DFT results

Crystal & Space group & Case & expt. & Theory & Volume per atom [A^3/atom] \\
\hline
wurtzite zinc(II) selenide & P6$_3$mc & - & volume = 22.39 Å³/atom (diffraction) & DFT-PBE & 24 \\
rhombohedral AsBGaP & R3m & under uniaxial strain of +0.75% in the [1-100] direction & - & DFT (LDA) & 17 \\